When Ba3EuH4Cl4 (#107) is calculated with DFT-HSE06, the cell volume per atom is 22.4 Å³/atom.
Experimentally, AlN (P63mc) has a volume of 10.43 Å³/atom (diffraction). When aluminum nitride (#136) is calculated with PET-OMat-S (machine-learned potential), the cell volume per atom is 11.1 Å³/atom.
When TiCo2Al (#44) is calculated with PET-OMat-S (machine-learned potential), the cell volume per atom is 12.5 Å³/atom.
When CaLa2RhS2O4 (#2) is calculated with DFT-r2SCAN, the cell volume per atom is 17.1 Å³/atom.
When calcium iodide (#166) is calculated with r2SCAN+D3(BJ), the cell volume per atom is 40.7 Å³/atom.
When digallium pentatelluride (#36) is calculated with PET-OMAD-S+D3(BJ) (machine-learned potential), the cell volume per atom is 28.4 Å³/atom.
When ordered Cs0.75K0.25AgF3 (#89) is calculated with DFT-PBEsol, the cell volume per atom is 16.9 Å³/atom.
We ran DFT-r2SCAN on Ta3Ag2 (#139) and found that its cell volume per atom is 17.5 Å³/atom.